Relaxed structures from a DFT study of Rh on Ta's site in LiTaO3 (R3c)

They can include metastable forms and reference structures, such as a clean host or a free molecule. Learned potentials proposed many of the starting structures, and made any amorphous part.

A periodic cell (Li38O114RhTa37, charge -2), relaxed in r2SCAN:
190
Lattice="7.706 10.3812 4.6005 12.8434 -1.483 -4.6005 -5.1374 11.8642 -4.6005" pbc="T T T"
Li 7.707 10.383 -9.043
O 8.348 8.908 -7.518
O 6.11 10.562 -7.518
O 8.661 11.673 -7.519
Li 5.224 8.922 -6.833
Li 10.211 8.957 -6.829
Li 7.687 13.264 -6.834
Rh 7.707 10.381 -6.285
Ta 10.274 5.933 -6.182
Ta 2.572 10.381 -6.182
Ta 10.275 14.827 -6.182
O 12.205 3.009 -5.231
O 9.271 4.6 -5.23
O 6.779 5.727 -5.233
O 11.925 5.717 -5.233
O 4.474 7.446 -5.222
O 9.637 7.439 -5.207
O 6.675 9.045 -5.174
O 11.867 9.049 -5.221
O 1.559 9.061 -5.232
O -0.926 10.173 -5.231
O 4.194 10.182 -5.206
O 9.38 10.155 -5.175
O 1.92 11.919 -5.232
O 7.066 11.942 -5.174
O 12.202 11.905 -5.234
O 4.141 13.512 -5.232
O 9.291 13.523 -5.206
O 6.782 14.649 -5.223
O 11.932 14.625 -5.231
O 9.638 16.366 -5.233
O 11.844 17.962 -5.229
Li 10.281 2.964 -4.566
Li 2.575 7.43 -4.557
Li 12.828 7.411 -4.558
Li 7.714 7.455 -4.614
Li 5.171 11.838 -4.611
Li 10.237 11.848 -4.613
Li -0.002 11.859 -4.566
Li 7.718 16.3 -4.558
Li 12.843 16.317 -4.565
Ta 10.276 -0.015 -3.866
Ta 7.705 4.456 -3.888
Ta 12.87 4.45 -3.897
Ta -0.012 8.874 -3.896
Ta 5.227 8.895 -3.934
Ta 10.232 8.976 -3.934
Ta 2.577 13.344 -3.888
Ta 7.66 13.271 -3.934
Ta 12.837 13.341 -3.888
Ta -2.581 13.353 -3.866
Ta 10.261 17.818 -3.896
Ta 15.425 17.804 -3.866
O 8.603 -0.197 -2.931
O 5.789 1.533 -2.926
O 10.915 1.54 -2.931
O 3.575 3.123 -2.924
O 8.705 3.131 -2.931
O 13.851 3.116 -2.926
O 6.058 4.245 -2.932
O 11.205 4.245 -2.937
O 3.216 5.965 -2.916
O 8.356 5.973 -2.92
O 13.497 5.977 -2.928
O 6.138 7.547 -2.897
O 0.996 7.569 -2.927
O 11.295 7.583 -2.926
O -1.657 8.693 -2.926
O 3.488 8.672 -2.928
O 8.633 8.682 -2.896
O 13.776 8.701 -2.915
O 0.643 10.42 -2.937
O 5.77 10.428 -2.896
O 10.945 10.44 -2.898
O 16.058 10.433 -2.926
O -1.555 12.024 -2.929
O 3.564 12.023 -2.919
O 8.715 12.035 -2.896
O 13.845 12.022 -2.931
O 0.928 13.142 -2.932
O 11.199 13.148 -2.919
O 16.328 13.146 -2.926
O 6.036 13.156 -2.898
O -1.903 14.894 -2.931
O 3.217 14.878 -2.933
O 8.336 14.889 -2.927
O 13.486 14.871 -2.932
O 16.42 16.447 -2.93
O 1.002 16.466 -2.925
O 6.127 16.478 -2.914
O 11.271 16.479 -2.936
O 3.487 17.588 -2.925
O 8.626 17.599 -2.927
O 13.759 17.58 -2.931
O 10.926 19.335 -2.927
Li 7.708 1.488 -2.27
Li 0.008 5.929 -2.264
Li 5.138 5.925 -2.26
Li 10.285 5.949 -2.291
Li 15.41 5.939 -2.264
Li 2.58 10.362 -2.291
Li 7.706 10.38 -2.313
Li 12.848 10.383 -2.26
Li 0.005 14.824 -2.27
Li 5.132 14.831 -2.26
Li 10.254 14.828 -2.29
Li 15.406 14.827 -2.27
Li 7.701 19.272 -2.264
Ta 0.001 2.957 -1.581
Ta 5.139 2.96 -1.581
Ta 10.286 2.977 -1.592
Ta 7.706 7.413 -1.587
Ta 12.799 7.42 -1.613
Ta 17.989 7.419 -1.581
Ta 2.597 7.451 -1.613
Ta 0.006 11.848 -1.592
Ta 5.139 11.865 -1.587
Ta 10.277 11.862 -1.586
Ta 15.417 11.867 -1.582
Ta 2.565 16.314 -1.581
Ta 7.725 16.27 -1.613
Ta 12.828 16.315 -1.593
Ta 5.131 20.765 -1.581
O 1.928 0.048 -0.625
O 4.15 1.638 -0.632
O 1.656 2.761 -0.63
O 6.792 2.765 -0.63
O 4.499 4.5 -0.628
O 9.626 4.501 -0.63
O 1.57 6.103 -0.632
O 6.711 6.083 -0.612
O 11.84 6.085 -0.62
O 4.222 7.208 -0.618
O 9.354 7.206 -0.618
O 14.481 7.205 -0.633
O 7.061 8.943 -0.616
O 1.921 8.951 -0.622
O 12.198 8.95 -0.618
O 17.333 8.952 -0.63
O 4.135 10.542 -0.617
O 9.277 10.54 -0.614
O 14.406 10.544 -0.627
O 19.547 10.543 -0.623
O 1.656 11.661 -0.63
O 6.785 11.661 -0.615
O 11.928 11.668 -0.613
O 17.058 11.672 -0.633
O 4.483 13.394 -0.614
O 9.633 13.396 -0.618
O 14.761 13.397 -0.63
O 1.569 14.982 -0.629
O 6.702 14.986 -0.617
O 11.841 14.982 -0.629
O 4.217 16.101 -0.628
O 9.362 16.109 -0.621
O 1.915 17.834 -0.634
O 7.071 17.837 -0.633
O 4.134 19.431 -0.628
O 1.647 20.554 -0.624
Li 7.71 4.446 0.035
Li 2.577 4.458 0.024
Li 5.137 8.899 0.03
Li 10.274 8.894 0.03
Li 15.4 8.898 0.024
Li 2.567 13.345 0.035
Li 7.71 13.346 0.03
Li 12.845 13.349 0.035
Li 5.144 17.783 0.024
Ta 5.142 5.934 0.717
Ta 10.273 5.932 0.713
Ta 2.57 10.382 0.713
Ta 7.706 10.38 0.714
Ta 12.839 10.383 0.717
Ta 5.138 14.825 0.717
Ta 10.275 14.828 0.713
O 3.495 5.736 1.672
O 5.788 7.465 1.676
O 10.917 7.466 1.67
O 3.576 9.059 1.672
O 8.705 9.054 1.676
O 13.835 9.057 1.673
O 6.058 10.18 1.675
O 11.192 10.178 1.677
O 8.357 11.91 1.675
O 6.14 13.501 1.677
O 8.627 14.619 1.671
O 5.79 16.352 1.671
Li 7.705 7.408 2.342
Li 5.133 11.866 2.342
Li 10.28 11.865 2.342

A periodic cell (Li38O114RhTa37, atomic moments summing to 1.9 μB), relaxed in r2SCAN with forces of up to 0.15 eV/Å left:
190
Lattice="7.706 10.3812 4.6005 12.8434 -1.483 -4.6005 -5.1374 11.8642 -4.6005" pbc="T T T"
Li 7.713 10.382 -9.116
O 8.34 8.936 -7.493
O 6.169 10.555 -7.48
O 8.627 11.667 -7.494
Li 5.171 8.907 -6.859
Li 10.247 8.912 -6.875
Li 7.705 13.322 -6.842
Ta 10.276 5.931 -6.182
Ta 2.571 10.379 -6.177
Rh 7.717 10.382 -6.236
Ta 10.277 14.832 -6.176
O 12.2 3.017 -5.222
O 9.274 4.614 -5.216
O 6.788 5.722 -5.224
O 11.921 5.731 -5.22
O 4.517 7.473 -5.223
O 9.629 7.476 -5.232
O 1.568 9.059 -5.22
O 6.733 9.072 -5.208
O 11.812 9.078 -5.224
O -0.919 10.175 -5.223
O 4.219 10.176 -5.22
O 9.285 10.202 -5.219
O 1.925 11.912 -5.221
O 7.059 11.886 -5.199
O 12.199 11.918 -5.224
O 4.133 13.506 -5.219
O 9.279 13.515 -5.216
O 6.782 14.611 -5.223
O 11.927 14.628 -5.22
O 9.633 16.366 -5.223
O 11.842 17.957 -5.218
Li 10.277 2.967 -4.562
Li 2.581 7.417 -4.566
Li 7.713 7.422 -4.599
Li 12.837 7.425 -4.569
Li 5.148 11.849 -4.575
Li -0.002 11.864 -4.565
Li 10.262 11.882 -4.578
Li 7.706 16.303 -4.565
Li 12.846 16.314 -4.562
Ta 10.283 0 -3.868
Ta 12.845 4.448 -3.877
Ta 7.705 4.451 -3.876
Ta -0.002 8.894 -3.881
Ta 5.16 8.917 -3.889
Ta 10.264 8.888 -3.879
Ta 2.571 13.347 -3.878
Ta 7.694 13.317 -3.9
Ta 12.843 13.347 -3.878
Ta -2.578 13.351 -3.867
Ta 10.277 17.794 -3.874
Ta 15.411 17.802 -3.865
O 8.632 -0.21 -2.916
O 5.778 1.529 -2.92
O 10.924 1.526 -2.914
O 3.569 3.127 -2.919
O 8.71 3.123 -2.921
O 13.846 3.129 -2.916
O 6.059 4.242 -2.92
O 11.195 4.241 -2.92
O 3.215 5.981 -2.924
O 8.353 5.98 -2.921
O 13.481 5.986 -2.921
O 1.005 7.578 -2.919
O 6.148 7.579 -2.929
O 11.263 7.582 -2.919
O -1.65 8.693 -2.923
O 3.502 8.695 -2.925
O 8.617 8.697 -2.926
O 13.757 8.692 -2.924
O 0.639 10.429 -2.92
O 5.782 10.432 -2.904
O 10.909 10.433 -2.942
O 16.056 10.428 -2.914
O -1.574 12.027 -2.915
O 3.568 12.024 -2.915
O 8.711 12.016 -2.929
O 13.849 12.027 -2.917
O 0.917 13.142 -2.923
O 6.049 13.141 -2.92
O 11.197 13.144 -2.92
O 16.337 13.141 -2.912
O -1.922 14.885 -2.92
O 3.21 14.879 -2.921
O 8.339 14.862 -2.927
O 13.491 14.879 -2.921
O 1.003 16.478 -2.918
O 6.138 16.474 -2.921
O 11.277 16.471 -2.916
O 16.415 16.47 -2.919
O 3.49 17.593 -2.918
O 8.627 17.587 -2.922
O 13.758 17.591 -2.923
O 10.923 19.326 -2.917
Li 7.704 1.48 -2.263
Li 0.003 5.933 -2.262
Li 5.139 5.935 -2.269
Li 10.273 5.93 -2.263
Li 15.409 5.934 -2.262
Li 2.569 10.377 -2.267
Li 7.703 10.383 -2.278
Li 12.837 10.382 -2.271
Li 0 14.833 -2.263
Li 5.135 14.829 -2.264
Li 10.266 14.826 -2.271
Li 15.413 14.828 -2.261
Li 7.705 19.275 -2.263
Ta -0.002 2.965 -1.576
Ta 5.135 2.966 -1.574
Ta 10.271 2.966 -1.577
Ta 2.576 7.422 -1.584
Ta 7.702 7.415 -1.581
Ta 12.848 7.415 -1.574
Ta 17.988 7.41 -1.574
Ta 0.001 11.869 -1.582
Ta 5.138 11.871 -1.577
Ta 10.274 11.863 -1.582
Ta 15.414 11.862 -1.573
Ta 2.569 16.316 -1.574
Ta 7.709 16.3 -1.586
Ta 12.845 16.312 -1.578
Ta 5.136 20.768 -1.574
O 1.923 0.053 -0.617
O 4.133 1.647 -0.613
O 1.64 2.76 -0.608
O 6.784 2.76 -0.62
O 4.495 4.5 -0.62
O 9.629 4.497 -0.62
O 1.568 6.101 -0.619
O 6.703 6.094 -0.621
O 11.841 6.094 -0.621
O 4.221 7.214 -0.621
O 9.353 7.209 -0.624
O 14.491 7.213 -0.617
O 1.927 8.949 -0.621
O 7.063 8.947 -0.62
O 12.195 8.948 -0.624
O 17.354 8.938 -0.599
O 4.131 10.549 -0.615
O 9.274 10.542 -0.62
O 14.411 10.54 -0.616
O 19.552 10.538 -0.611
O 1.642 11.658 -0.616
O 6.784 11.662 -0.616
O 11.923 11.654 -0.628
O 17.063 11.652 -0.608
O 4.49 13.399 -0.615
O 9.631 13.393 -0.625
O 14.771 13.393 -0.617
O 1.569 14.991 -0.617
O 6.704 14.988 -0.616
O 11.843 14.992 -0.618
O 4.217 16.107 -0.618
O 9.356 16.104 -0.624
O 1.927 17.844 -0.616
O 7.067 17.838 -0.623
O 4.135 19.451 -0.604
O 1.653 20.559 -0.612
Li 7.704 4.449 0.039
Li 2.569 4.452 0.037
Li 5.138 8.903 0.037
Li 10.272 8.897 0.037
Li 15.419 8.899 0.041
Li 2.568 13.347 0.042
Li 7.708 13.346 0.037
Li 12.843 13.345 0.037
Li 5.139 17.796 0.034
Ta 5.137 5.935 0.723
Ta 10.274 5.934 0.723
Ta 2.568 10.38 0.724
Ta 7.705 10.381 0.721
Ta 12.841 10.379 0.723
Ta 5.138 14.83 0.723
Ta 10.273 14.832 0.721
O 3.491 5.732 1.679
O 5.786 7.465 1.682
O 10.916 7.465 1.682
O 3.571 9.064 1.689
O 8.709 9.06 1.682
O 13.846 9.058 1.681
O 6.058 10.176 1.682
O 11.194 10.178 1.681
O 8.351 11.913 1.68
O 6.138 13.507 1.686
O 8.627 14.623 1.681
O 5.783 16.363 1.682
Li 7.709 7.415 2.344
Li 5.137 11.861 2.344
Li 10.273 11.865 2.341

A periodic cell (Li38O114RhTa37, charge +2, atomic moments summing to 1.9 μB), relaxed in r2SCAN:
190
Lattice="7.706 10.3812 4.6005 12.8434 -1.483 -4.6005 -5.1374 11.8642 -4.6005" pbc="T T T"
O 8.36 8.967 -7.495
O 6.161 10.533 -7.49
O 8.607 11.638 -7.477
Li 5.106 8.898 -6.895
Li 10.298 8.874 -6.911
Li 7.735 13.386 -6.914
Rh 7.711 10.353 -6.281
Ta 10.278 5.931 -6.187
Ta 2.561 10.378 -6.186
Ta 10.276 14.839 -6.185
O 9.623 7.504 -5.255
O 6.798 9.099 -5.268
O 9.263 10.23 -5.252
O 9.241 13.492 -5.255
O 12.193 3.019 -5.22
O 9.273 4.624 -5.215
O 6.796 5.723 -5.213
O 11.916 5.738 -5.214
O 4.533 7.486 -5.227
O 1.571 9.056 -5.215
O 11.794 9.086 -5.227
O -0.918 10.179 -5.218
O 4.236 10.154 -5.247
O 7.018 11.79 -5.232
O 1.929 11.906 -5.217
O 12.2 11.926 -5.217
O 4.122 13.5 -5.216
O 6.787 14.565 -5.232
O 11.912 14.621 -5.215
O 9.624 16.357 -5.215
O 11.841 17.952 -5.217
Li 10.274 2.975 -4.571
Li 2.568 7.405 -4.572
Li 12.848 7.425 -4.572
Li 5.077 11.844 -4.562
Li 0.003 11.862 -4.567
Li 10.286 11.913 -4.568
Li 7.696 16.315 -4.573
Li 12.831 16.306 -4.569
Li 7.743 7.379 -4.543
Ta 10.266 0.009 -3.892
Ta 7.706 4.444 -3.876
Ta 12.826 4.452 -3.872
Ta 0.008 8.911 -3.87
Ta 5.076 8.891 -3.864
Ta 10.292 8.851 -3.857
Ta -2.557 13.343 -3.888
Ta 2.558 13.345 -3.878
Ta 12.845 13.35 -3.875
Ta 7.74 13.401 -3.86
Ta 10.279 17.785 -3.871
Ta 15.394 17.772 -3.907
O 8.611 8.694 -2.951
O 5.807 10.442 -2.983
O 10.899 10.427 -2.954
O 8.707 12 -2.973
O 6.075 13.13 -2.952
O 8.634 -0.213 -2.918
O 5.769 1.529 -2.921
O 10.943 1.498 -2.893
O 3.565 3.128 -2.914
O 8.719 3.111 -2.922
O 13.848 3.138 -2.925
O 6.06 4.237 -2.914
O 11.19 4.227 -2.911
O 3.21 5.993 -2.928
O 8.351 5.977 -2.921
O 13.478 5.982 -2.917
O 1.007 7.583 -2.914
O 6.145 7.592 -2.95
O 11.258 7.556 -2.912
O -1.643 8.69 -2.925
O 3.481 8.719 -2.91
O 13.756 8.685 -2.929
O 0.637 10.44 -2.911
O 16.058 10.426 -2.917
O -1.588 12.022 -2.904
O 3.572 12.023 -2.928
O 13.848 12.029 -2.912
O 0.906 13.142 -2.919
O 11.193 13.144 -2.926
O 16.339 13.134 -2.92
O -1.939 14.873 -2.918
O 3.207 14.879 -2.916
O 8.38 14.878 -2.911
O 13.495 14.893 -2.922
O 1.003 16.481 -2.917
O 6.152 16.468 -2.927
O 11.292 16.478 -2.911
O 16.414 16.489 -2.92
O 3.492 17.592 -2.915
O 8.63 17.585 -2.915
O 13.779 17.619 -2.895
O 10.913 19.326 -2.925
Li 7.695 1.474 -2.265
Li -0.004 5.933 -2.266
Li 5.136 5.935 -2.273
Li 15.409 5.931 -2.266
Li 7.706 10.375 -2.281
Li 12.837 10.377 -2.275
Li -0.006 14.838 -2.263
Li 5.142 14.827 -2.275
Li 15.422 14.827 -2.263
Li 7.705 19.28 -2.264
Li 10.267 5.91 -2.245
Li 2.555 10.399 -2.247
Li 10.296 14.836 -2.245
Ta -0.01 2.969 -1.58
Ta 5.134 2.97 -1.579
Ta 10.254 2.954 -1.577
Ta 2.551 7.394 -1.558
Ta 7.701 7.416 -1.578
Ta 12.865 7.41 -1.561
Ta 17.979 7.406 -1.583
Ta -0.001 11.881 -1.574
Ta 5.144 11.87 -1.587
Ta 10.274 11.858 -1.584
Ta 15.408 11.86 -1.58
Ta 2.575 16.302 -1.585
Ta 7.698 16.338 -1.558
Ta 12.858 16.299 -1.575
Ta 5.144 20.768 -1.581
O 1.914 0.049 -0.61
O 4.122 1.642 -0.603
O 1.625 2.749 -0.596
O 6.778 2.755 -0.618
O 4.488 4.495 -0.617
O 9.64 4.484 -0.611
O 1.56 6.084 -0.614
O 6.694 6.097 -0.63
O 11.841 6.096 -0.617
O 4.213 7.211 -0.623
O 9.349 7.204 -0.624
O 14.498 7.209 -0.615
O 1.928 8.945 -0.619
O 7.061 8.949 -0.63
O 12.197 8.945 -0.625
O 17.353 8.935 -0.601
O 4.138 10.547 -0.633
O 9.268 10.541 -0.632
O 14.411 10.541 -0.616
O 19.544 10.537 -0.617
O 11.917 11.648 -0.635
O 1.637 11.657 -0.613
O 6.788 11.655 -0.635
O 17.065 11.653 -0.602
O 4.505 13.399 -0.637
O 9.633 13.394 -0.632
O 14.776 13.394 -0.619
O 1.565 14.998 -0.616
O 6.706 14.994 -0.621
O 11.846 15 -0.611
O 4.214 16.112 -0.617
O 9.351 16.107 -0.618
O 1.921 17.852 -0.609
O 7.056 17.853 -0.614
O 4.134 19.46 -0.601
O 1.651 20.565 -0.613
Li 2.561 4.441 0.039
Li 7.703 4.45 0.033
Li 5.138 8.901 0.033
Li 10.27 8.896 0.034
Li 15.418 8.895 0.038
Li 2.574 13.347 0.035
Li 7.707 13.345 0.033
Li 12.842 13.341 0.035
Li 5.136 17.805 0.038
Ta 5.135 5.932 0.72
Ta 10.277 5.933 0.727
Ta 2.568 10.379 0.724
Ta 7.704 10.382 0.72
Ta 12.84 10.378 0.72
Ta 5.138 14.832 0.72
Ta 10.269 14.831 0.726
O 3.487 5.723 1.684
O 5.782 7.462 1.682
O 10.916 7.462 1.688
O 3.571 9.062 1.687
O 8.712 9.064 1.679
O 13.847 9.058 1.683
O 6.058 10.17 1.678
O 11.193 10.178 1.682
O 8.343 11.916 1.677
O 6.137 13.509 1.681
O 8.628 14.624 1.686
O 5.776 16.368 1.683
Li 7.711 7.421 2.32
Li 5.14 11.858 2.327
Li 10.263 11.865 2.33
Li 7.699 10.39 4.579

A periodic cell (Li38O114RhTa37, charge +4), relaxed in r2SCAN with forces of up to 0.20 eV/Å left:
190
Lattice="7.706 10.3812 4.6005 12.8434 -1.483 -4.6005 -5.1374 11.8642 -4.6005" pbc="T T T"
O 8.331 8.979 -7.451
O 8.605 11.623 -7.453
O 6.178 10.541 -7.448
Li 5.084 8.884 -6.894
Li 10.312 8.854 -6.895
Li 7.722 13.394 -6.896
Rh 7.706 10.377 -6.284
Ta 10.29 5.932 -6.19
Ta 2.561 10.364 -6.191
Ta 10.263 14.842 -6.189
O 9.612 7.526 -5.275
O 6.81 9.121 -5.265
O 4.282 10.156 -5.276
O 9.243 10.237 -5.266
O 7.064 11.783 -5.265
O 9.222 13.458 -5.274
O 12.189 3.021 -5.212
O 9.269 4.636 -5.211
O 6.796 5.716 -5.203
O 11.911 5.746 -5.196
O 4.536 7.486 -5.218
O 1.589 9.054 -5.196
O 11.795 9.083 -5.217
O -0.91 10.176 -5.213
O 1.95 11.896 -5.21
O 12.199 11.925 -5.202
O 4.12 13.5 -5.202
O 6.782 14.571 -5.217
O 11.896 14.605 -5.211
O 9.614 16.34 -5.196
O 11.835 17.942 -5.213
Li 10.273 3.018 -4.581
Li 2.557 7.384 -4.562
Li 12.872 7.417 -4.562
Li 0.042 11.836 -4.581
Li 7.685 16.336 -4.562
Li 12.793 16.281 -4.585
Li 7.747 7.369 -4.537
Li 5.077 11.847 -4.539
Li 10.29 11.923 -4.534
Ta 10.231 0.053 -3.936
Ta 7.72 4.446 -3.872
Ta 12.822 4.452 -3.859
Ta 10.315 8.847 -3.859
Ta 0.013 8.91 -3.86
Ta 5.072 8.886 -3.858
Ta 2.558 13.331 -3.872
Ta -2.503 13.354 -3.935
Ta 7.727 13.405 -3.859
Ta 12.834 13.36 -3.871
Ta 15.385 17.73 -3.937
Ta 10.278 17.776 -3.86
O 6.15 7.593 -2.954
O 8.596 8.706 -2.987
O 5.808 10.443 -2.983
O 10.896 10.427 -2.954
O 8.709 11.991 -2.984
O 6.068 13.12 -2.953
O 8.642 -0.225 -2.918
O 5.768 1.528 -2.913
O 10.951 1.476 -2.862
O 3.567 3.125 -2.903
O 8.727 3.105 -2.921
O 13.841 3.132 -2.916
O 6.066 4.236 -2.896
O 11.187 4.216 -2.901
O 3.209 5.996 -2.921
O 8.354 5.98 -2.92
O 13.47 5.981 -2.903
O 1.013 7.586 -2.903
O 11.24 7.551 -2.897
O -1.641 8.689 -2.918
O 3.487 8.734 -2.896
O 13.748 8.679 -2.92
O 0.625 10.446 -2.902
O 16.055 10.424 -2.902
O -1.63 12.021 -2.861
O 3.57 12.018 -2.919
O 13.845 12.032 -2.897
O 0.893 13.132 -2.921
O 11.19 13.142 -2.919
O 16.338 13.13 -2.912
O -1.952 14.871 -2.919
O 3.203 14.873 -2.9
O 8.387 14.856 -2.897
O 13.493 14.903 -2.922
O 1.006 16.482 -2.913
O 6.158 16.465 -2.923
O 11.303 16.479 -2.903
O 16.421 16.496 -2.918
O 3.49 17.591 -2.902
O 8.631 17.573 -2.904
O 13.794 17.645 -2.861
O 10.913 19.319 -2.918
Li 7.696 1.47 -2.258
Li 0.002 5.933 -2.263
Li 5.133 5.943 -2.269
Li 15.405 5.933 -2.265
Li 7.704 10.378 -2.285
Li 12.831 10.369 -2.271
Li -0.009 14.841 -2.257
Li 5.149 14.824 -2.272
Li 15.424 14.827 -2.255
Li 7.704 19.272 -2.263
Li 10.262 5.907 -2.224
Li 2.552 10.4 -2.223
Li 10.299 14.831 -2.224
Ta -0.013 2.979 -1.58
Ta 5.154 2.989 -1.59
Ta 10.249 2.956 -1.561
Ta 7.696 7.416 -1.577
Ta 17.972 7.396 -1.579
Ta 0.004 11.889 -1.56
Ta 5.144 11.868 -1.576
Ta 10.274 11.853 -1.576
Ta 15.378 11.865 -1.591
Ta 2.582 16.281 -1.591
Ta 12.861 16.294 -1.56
Ta 5.155 20.762 -1.579
Ta 2.55 7.393 -1.545
Ta 12.868 7.407 -1.546
Ta 7.697 16.336 -1.546
O 1.901 0.037 -0.583
O 4.136 1.617 -0.592
O 1.619 2.738 -0.584
O 6.777 2.744 -0.611
O 4.486 4.485 -0.601
O 9.633 4.483 -0.597
O 1.554 6.086 -0.602
O 6.686 6.101 -0.629
O 11.832 6.098 -0.607
O 4.212 7.207 -0.607
O 9.343 7.202 -0.623
O 14.499 7.2 -0.603
O 1.932 8.946 -0.607
O 7.061 8.948 -0.63
O 12.198 8.941 -0.606
O 17.365 8.93 -0.583
O 9.266 10.536 -0.629
O 14.419 10.54 -0.601
O 19.561 10.526 -0.582
O 4.134 10.551 -0.62
O 11.92 11.636 -0.631
O 1.632 11.658 -0.597
O 6.788 11.653 -0.63
O 17.075 11.672 -0.591
O 4.508 13.401 -0.63
O 9.638 13.385 -0.619
O 14.781 13.394 -0.609
O 1.556 15.002 -0.608
O 6.704 14.993 -0.605
O 11.847 14.999 -0.597
O 4.21 16.113 -0.602
O 9.351 16.095 -0.609
O 1.9 17.851 -0.593
O 7.062 17.853 -0.603
O 4.131 19.471 -0.582
O 1.65 20.576 -0.582
Li 2.549 4.446 0.038
Li 7.695 4.451 0.033
Li 5.14 8.904 0.031
Li 10.263 8.895 0.032
Li 15.419 8.881 0.038
Li 2.575 13.348 0.036
Li 7.71 13.336 0.033
Li 12.841 13.335 0.036
Li 5.146 17.809 0.041
Ta 5.133 5.93 0.727
Ta 10.275 5.928 0.735
Ta 2.564 10.377 0.735
Ta 7.704 10.378 0.724
Ta 12.842 10.378 0.726
Ta 5.136 14.83 0.727
Ta 10.272 14.832 0.736
O 3.48 5.714 1.696
O 5.784 7.455 1.702
O 10.911 7.459 1.705
O 3.571 9.063 1.705
O 8.719 9.067 1.687
O 13.858 9.055 1.695
O 6.061 10.157 1.689
O 11.198 10.18 1.703
O 8.333 11.914 1.687
O 6.131 13.505 1.702
O 8.63 14.619 1.706
O 5.775 16.371 1.695
Li 7.721 7.423 2.276
Li 5.135 11.842 2.281
Li 10.255 11.87 2.283
Li 7.705 10.381 4.467
